DFT results

GGA-PBE gives NiCoGeSi (P2<sub>1</sub>) a volume of 12.0 Å³ per atom.

GGA-PBEsol gives Mn3Pt (P-4m2) (-2.25% biaxial strain in the (001) plane) a lattice constant a of 3.578 Å, a lattice constant c of 3.832 Å, a density of 12.19 g/cm³, a mean distance to the nearest neighbour of 2.532 Å, a shortest distance from Mn to its first shell of neighbours of 2.530 Å and a longest distance from Mn to its first shell of neighbours of 2.679 Å.

When LaN (Fm-3m) is measured, the bulk modulus is 135 GPa (rocksalt (B1), powder, 300 K, high-pressure XRD). PBE+D4 gives rocksalt LaN a bulk modulus of 127 GPa.

SevenNet-l3i5 (machine-learned potential) predicts that ordered Hf<sub>0.5</sub>Zr<sub>0.5</sub>NbO<sub>4</sub> (C222) has a shear modulus (Hill average) of 26.63 GPa and a Young's modulus (Hill average) of 75.92 GPa.

GGA-PBEsol predicts that HfGeTiO<sub>6</sub> (Imm2) has a mean electron effective mass of 0.59 electron masses.

PET-OMAD-S (machine-learned potential) gives HgCdMgS<sub>3</sub> (P3m1) a bulk modulus of 58 GPa.

MACE-MPA-0 (machine-learned potential) predicts that HfW (Pm-3m) has a formation energy of 0.19 eV per atom.

r²SCAN predicts that TaW2Mo (C2/c) has a density of states within about 0.4 eV of the Fermi level of 0.408 states/eV per atom and an energy relative to the C2/m order with 44% unlike pairs of 0.049 meV/atom.

SCAN gives ordered Hf<sub>0.2</sub>Ti<sub>0.8</sub>Se<sub>2</sub> (P-3m1) a density of states within about 0.4 eV of the Fermi level of 0.225 states/eV per atom.

GGA-PBE predicts that ordered Mg<sub>0.875</sub>Cd<sub>0.125</sub>O (P2/m) has a density of 4.203 g/cm³, a mean distance to the nearest neighbour of 2.130 Å, a lattice constant a of 5.304 Å, a lattice constant b of 3.052 Å, a lattice constant c of 10.18 Å and a β of the conventional cell of 100.0 °.

GGA-PBEsol predicts that Co<sub>4</sub>B<sub>3</sub> (C2/c) (pressure: 7.5 GPa) has a longest distance from Co to its first shell of neighbours of 2.226 Å and a change in volume of -2.464 %.

MACE-MPA-0+D3(BJ) (machine-learned potential) predicts that CSi<sub>3</sub>O<sub>8</sub> (C2) has a volume of 11.6 Å³ per atom.

GGA-PBEsol gives Co<sub>2</sub>RhTa (P4/mmm) a resistivity times mean free path, ρλ (in the basal plane) of 9.864 10⁻¹⁶ Ω m² and a resistivity times mean free path, ρλ (along c) of 9.161 10⁻¹⁶ Ω m².

LDA gives ordered Hf<sub>0.5</sub>Ti<sub>0.5</sub>Te<sub>2</sub> (P-3m1) (-1% strain applied along the [11-20] axis) a density of states within about 0.2 eV of the Fermi level of 0.414 states/eV per atom.

GGA-PBE gives Al<sub>12</sub>NbTa<sub>2</sub>Ti (Pmmm) (under +6.75% shear between [010] and [001]) a mean distance to the nearest neighbour of 2.714 Å, a shortest distance from Ti to its first shell of neighbours of 2.708 Å and a longest distance from Ti to its first shell of neighbours of 2.995 Å.

r²SCAN predicts that Pb<sub>4</sub>Hg<sub>3</sub>InNa<sub>8</sub> (P-6m2) (+1.5% equibiaxial strain in (0001)) (remark: doubtful: it includes the strain energy of another functional's geometry) has an energy relative to the unstrained cell of 9.210 meV/atom.

MACE-MPA-0 (machine-learned potential) predicts that HfZr7N8 (C2/m) has a formation energy of -1.76 eV per atom.

GGA-PBE predicts that CdNb (Pmma) has a calculated band gap of 0.00 eV.

GGA-PBE gives Sn<sub>3</sub>CuAu<sub>2</sub> (P6<sub>3</sub>/mcm) (+3% equibiaxial strain in (0001), other strain components zero) a density of states within about 0.4 eV of the Fermi level of 0.404 states/eV per atom, an energy relative to the unstrained cell of 19.56 meV/atom and a mean in-plane stress, positive in tension of 4.046 GPa.

GFN1-xTB (tight binding) predicts that a nanosheet of Mo<sub>3</sub>S<sub>4</sub>Se<sub>2</sub> has a hole mass (harmonic mean over directions) of 1.360 m_e.

GGA-PBEsol gives MnZnO3 (R32) (-1.5% biaxial strain in the (0001) plane) a volume of 9.4 Å³ per atom.

GGA-PBE gives VWN2 (Imm2) a lattice constant a of 2.829 Å, a lattice constant b of 5.523 Å, a lattice constant c of 4.880 Å, a density of 11.45 g/cm³, a mean distance to the nearest neighbour of 2.126 Å and a shortest distance from V to its first shell of neighbours of 2.124 Å.

GGA-PBE predicts that VHf<sub>3</sub>O<sub>8</sub> (Cmmm) (remark: doubtful) has a density of states within about 0.4 eV of the Fermi level of 0.205 states/eV per atom and a spin polarisation near the Fermi level of 99.69 %.

PET-OMat-S (machine-learned potential) gives SnAl<sub>2</sub>Sc<sub>2</sub> (P4/mbm) (remark: without LO-TO splitting) a highest zone-center phonon frequency of 373 cm⁻¹.

PBE+D3(BJ) predicts that ordered MoS<sub>0.5</sub>SeTe<sub>0.5</sub> (P3m1) (-2.25% strain applied along the [0001] axis) has an energy relative to the unstrained cell of 2.703 meV/atom and a uniaxial stress, positive in tension of -1.816 GPa.

GGA-PBE gives Ni<sub>2</sub>PdPt (R3m) a lattice constant a of 2.696 Å, a lattice constant c of 25.66 Å, a density of 12.91 g/cm³ and a mean distance to the nearest neighbour of 2.541 Å.

GGA-PBE predicts that NiCdO<sub>2</sub> (R-3m) (+1.2% equibiaxial strain in (0001)) has a volume of 11.5 Å³ per atom.

PBE+D3(BJ) gives ordered MoReS<sub>3.5</sub>Se<sub>0.5</sub> (P3m1) (+4.5% equibiaxial strain in (0001), other strain components zero) a density of states within about 0.4 eV of the Fermi level of 0.464 states/eV per atom, an energy relative to the unstrained cell of 37.51 meV/atom and a mean in-plane stress, positive in tension of 7.296 GPa.

GGA-PBEsol gives AlCuCo (F-43m) a lattice constant a of 5.458 Å, a density of 6.105 g/cm³ and a mean distance to the nearest neighbour of 2.364 Å.

GGA-PBE gives Ni<sub>7</sub>Co<sub>2</sub>Fe<sub>2</sub>Mn (Pmmm) a net magnetic moment of 1.35 μB per atom.

GW (G0W0@PBE) predicts that CaMgF4 (P4/mmm) has a calculated band gap of 9.96 eV.

r²SCAN predicts that CuNaH<sub>2</sub>Se<sub>2</sub> (C2) (remark: doubtful: it relaxed to a cell whose proportions differ from the given one's by over 8%; without LO-TO splitting) has a highest zone-center phonon frequency of 2284 cm⁻¹.